compound; space group; case; method; remark; result; measured
(11-20)-oriented Si3GeSn2 surface; P3m1; 6.2 Å film, hydrogen-capped; PBEsol; -; calculated Eg (direct) 1.400 eV; -
ZrTaSi2 (zirconium tantalum silicide); R-3m; -; PBE; -; DOS near EF (about ±0.4 eV) 0.513 states/eV per atom; -
ScIn2AlN4; Cm; (010) surface, 6.8 Å film; r2SCAN+SOC; doubtful: it includes the strain energy of another functional's geometry; specific surface energy 1.6 J/m2; -
(110)-oriented β-Li3Sb surface; -; 13.9 Å film; PBE; -; conduction band minimum below the vacuum level 2.8 eV; Li3Sb (hexagonal, P63/mmc): electron affinity 2.9 eV (n-type photocathode)
kawazulite (Bi2Te2Se); -; ultrathin sheet, 1 layer; r2SCAN+D3(BJ); -; formation energy -0.3 eV per atom; -
Lu2CaS4; I41/amd; In substituting for Ca, 1 in 4; PBE; -; "calculated maximum bandgap in the neighbourhood of the Fermi energy 1.580 eV; calculated gap between the highest occupied and lowest unoccupied levels 0.000 eV"; -
TeSe2; P1; -; PBE; -; volume per atom 30 Å³/atom; -
RbH (rubidium hydride); I4/mmm; under -2% of biaxial strain in the (001) plane; PBE+D3; -; "calculated maximum bandgap in the neighbourhood of the Fermi energy 2.557 eV; calculated gap between the highest occupied and lowest unoccupied levels 2.557 eV"; unstrained RbH (Fm-3m): band gap 4.91 eV (powder, optical transmission)
TiMo3S4Se4; Pmm2; neutral Mo vacancy (site 1 of 3), 24-atom cell, from the pure elements; rev-vdW-DF2; -; formation enthalpy 2.7 eV; -
CeCu2Ge2 (cerium copper germanide); I4/mmm; (100) surface plane, 4.2 Å film; PBEsol; -; calculated band gap 0.0 eV; bulk CeCu2Ge2 (I4/mmm): band gap 0 eV (a metal, no gap)
Sn4GeSeTe4; R3m; (11-20) surface, 6.6 Å film; PBE; -; "mean nearest-neighbour distance 2.801 Å; film thickness t from the outermost nuclear positions 4.383 Å; shortest interatomic contact 2.566 Å"; -
ordered MoSe0.5Te1.5; P21/m; neutral V_{Se} defect, 24-atom cell; rev-vdW-DF2; -; DOS near EF (about ±0.4 eV) 0.443 states/eV per atom; -
beta-GaN; -; -; PBEsol; -; "Hill shear modulus 106.4 GPa; Young's modulus (Voigt–Reuss–Hill average) 268.5 GPa; elastic stiffness coefficient c11 270.1 GPa; elastic stiffness coefficient c12 146.8 GPa; elastic stiffness coefficient c44 153.3 GPa; Voigt-Reuss-Hill Poisson ratio ν_VRH 0.262"; "C11 285 GPa (4.7 K, picosecond acoustics); GaN (F-43m): Young's modulus 293 GPa (film, Berkovich nanoindentation), C12 149 GPa (film, 515 nm, 295 K, surface Brillouin scattering), C44 157.7 GPa (film, 515 nm, 295 K, surface Brillouin scattering); GaN (P63mc): shear modulus 118 GPa, Poisson's ratio 0.183 (298 K)"
ordered In0.5Al0.5P; -; (11-20)-oriented slab, about 8 Å thick ({110} on the underlying cubic axes), with N for the outermost P; HSE03; -; calculated band gap 1.4 eV; -
Cs2Pb2Br5Cl; I4/mmm; -; MACE-MPA-0+D3(BJ) (machine-learned potential); -; elastic-constant Debye temperature TD 135.7 K; -
ordered GaTe0.5Se0.5; R3m; ultrathin sheet, 2 layers; r2SCAN+D4; -; calculated Eg (direct) 1.359 eV; GaTe0.5Se0.5 (alloy, monoclinic, C2/m): band gap 1.8 eV (nanostructure, photoluminescence)
AuCuIn2; P-3m1; -; PBEsol; -; "lattice parameter a 4.202 Å; unit-cell parameter c 5.214 Å; crystal density 10.21 g cm⁻³; mean nearest-neighbour distance 2.653 Å; shortest interatomic contact 2.607 Å"; -
Lu2Si2O7; C2/m; (110) surface, 15.9 Å film; HSE06; -; calculated Eg (direct) 5.797 eV; bulk Lu2Si2O7 (C2/m): optical gap 7.15 eV (10 K, exciton peak in synchrotron VUV luminescence excitation)
BaPtSi3 (barium platinum silicide); I4mm; (100) surface plane, 4.4 Å film; PBEsol; -; "mean nearest-neighbour distance 2.599 Å; film thickness t from the outermost nuclear positions 3.047 Å; shortest interatomic contact 2.392 Å"; -
α-quartz SiO2; P3121; -; HSE06@PBE; -; calculated band gap 7.5 eV; band gap 8.9 eV (hexagonal, direct)
(100)-oriented intermetallic NbW2Mo3 surface; C2/m; 19.0 Å film; PBEsol; -; calculated band gap 0.0 eV; -
wurtzite ZnS; -; -; PBE0; -; calculated band gap 4.0 eV; band gap 3.91 eV (2H, 2 K, gap at Gamma)
Sn3GeO4; P21; sheet, 2 layers; PBE0@PBE; doubtful; E_vac − E_VBM 5.6 eV; -
TiSe (titanium selenide); Pnma; (010) surface plane, 3.4 Å film; PBE; doubtful: it includes the strain energy of another functional's geometry; specific surface energy 0.6 J/m2; -
ordered Co2Hf0.5Zr0.5SiGe; Amm2; -; MACE-MPA-0 (machine-learned potential); -; "transverse acoustic velocity vT in polycrystalline form 3.102 km s⁻¹; elastic-constant Debye temperature TD 427.3 K"; -
C3Si2; R3m; -; HSEsol; -; "calculated maximum bandgap in the neighbourhood of the Fermi energy 1.048 eV; calculated gap between the highest occupied and lowest unoccupied levels 1.048 eV"; -
intermetallic ScRu; -; (110)-oriented slab, about 9 Å thick; LDA+SOC; -; DOS near EF (about ±0.2 eV) 0.963 states/eV per atom; -
VBi2SbO8; P-1; -; SevenNet-0 (machine-learned potential); -; volume per atom 13 Å³/atom; -
Zr2Ca2SO5; Pmn21; -; SevenNet-l3i5 (machine-learned potential); -; "Hill shear modulus 59.96 GPa; Young's modulus (Voigt–Reuss–Hill average) 153.2 GPa; maximum phonon frequency at Γ (simulation cell) 703.8 cm⁻¹; E_mix (ref. CaZrO3 and CaZrS3, both Pnma) 49.66 meV per atom; Voigt-Reuss-Hill Poisson ratio ν_VRH 0.277; polycrystalline P-wave velocity 6.825 km s⁻¹"; -
ZnSiN2; R3m; -; PET-MAD-S 1.6 (machine-learned potential); -; "Hill shear modulus 98.30 GPa; Young's modulus (Voigt–Reuss–Hill average) 250.7 GPa; elastic stiffness coefficient c11 347.9 GPa; elastic stiffness coefficient c12 112.5 GPa; elastic stiffness coefficient c13 95.40 GPa; elastic stiffness coefficient c33 369.7 GPa"; -
(110)-oriented B2 IrY surface; Pm-3m; 19.1 Å film; LDA; doubtful: it includes the strain energy of another functional's geometry; specific surface energy 2.0 J/m2; -
In3GaP2As2; Cm; (010) surface, 4.2 Å film; PBEsol; -; specific surface energy 0.5 J/m2; -